DFT results

Au3Cu intermetallic in I4/mmm, #139, -2.4% (100) biaxial strain
functional: PET-OMAD-S (machine-learned potential)
volume: 15.5 Å³/atom
expt.: unstrained Au3Cu (Pm-3m): volume 17.07 Å³/atom (diffraction)